Computed values

Hf$_{4}$Ta$_{4}$Si$_{9}$P$_{3}$S$_{4}$ (space group No. 99) by r2SCAN => volume 15.9 Å³ per atom
Na14Cd3Sb4O20 (space group P1), species: H2O by r2SCAN => energy given off on taking up H2O 1.37 eV per molecule, mass that the first step takes up as H2O 2.5 %
NbPt5Si (space group P4/mmm), (001) surface by r²SCAN+rVV10 => surface energy 1.75 J/m²
FeRuGa$_{6}$ (space group No. 65) by r2SCAN => density 7.22 g/cm³, energy above competing phases 7 meV/atom, cohesive energy 3.74 eV/atom
Lu$_{2}$NiAl (space group No. 225) by r2SCAN => largest atomic moment 0.58 μB, magnetisation 0.00 T, size of the spin polarisation at Fermi level 0.00 %, lead of parallel spins over the best other order -23 meV per magnetic atom
Ge$_{2}$MoO$_{6}$ (space group No. 136) by r²SCAN+U => formation energy -1.93 eV per atom
LuV$_{31}$C$_{31}$H (space group No. 8) by r2SCAN => magnetic moment 0.00 μB per atom
CsLa$_{3}$Eu$_{2}$ (space group No. 164) by r²SCAN+rVV10 => largest atomic moment 7.40 μB, magnetisation 0.00 T, size of the spin polarisation at Fermi level 0.00 %, lead of parallel spins over the best other order -88.3 meV per magnetic atom
TiW2Cr2Co5Ge5 (space group Imm2) by r2SCAN => shear modulus 95 GPa, Young's modulus 241 GPa
Nb$_{2}$N$_{3}$ (space group No. 115) by PBEsol => bulk modulus 334 GPa; vs experimental value: Nb2N3 (Pnma): bulk modulus 300 GPa (compression in a diamond anvil cell)
CsAgZrS$_{3}$ (space group No. 63), (150)-oriented surface by r²SCAN+rVV10 => surface energy 0.48 J/m²
Ca$_{3}$SiO (space group No. 194) by r²SCAN+rVV10 => magnetic moment 0.00 μB per atom
NiCu$_{31}$Ge$_{4}$ (space group No. 6) by r2SCAN => bulk modulus 155 GPa
LaFe$_{2}$P$_{2}$ (space group No. 139), (001)-oriented surface by RPBE => adsorption energy of H by RPBE -0.31 eV, adsorption energy of N by RPBE -0.80 eV, adsorption energy of H less that of N by RPBE 0.49 eV
β-chromic phosphate by r2SCAN => shear modulus 89 GPa, Young's modulus 218 GPa
ZnIn$_{2}$As$_{2}$Te (space group No. 156), (11$\bar{2}$0)-oriented surface by r²SCAN+rVV10 => ionization energy 5.19 eV
NaCa$_{2}$CoN$_{3}$ (space group No. 63) by HSE06 => calculated band gap 1.38 eV
LaMoB$_{4}$ (space group No. 65) by r²SCAN+rVV10 => magnetic moment 0.00 μB per atom
KBa$_{2}$PCl$_{2}$ (space group No. 164) by HSE06 => calculated band gap 2.11 eV
Mg$_{2}$CuZn$_{3}$ (space group No. 166), (20$\bar{2}$5)-oriented surface by r2SCAN => work function 3.93 eV
SrNiO3 (space group P6322) by r²SCAN+U => density 4.70 g/cm³, energy above competing phases 70 meV/atom
Zn$_{24}$Be$_{7}$SnTe$_{32}$ (space group No. 215) by HSEsol => volume 26.9 Å³ per atom
discandium carbide (space group No. 227) by r2SCAN => bulk modulus 89 GPa
Hf7O8N4 (space group P-1) by r2SCAN => bulk modulus 217 GPa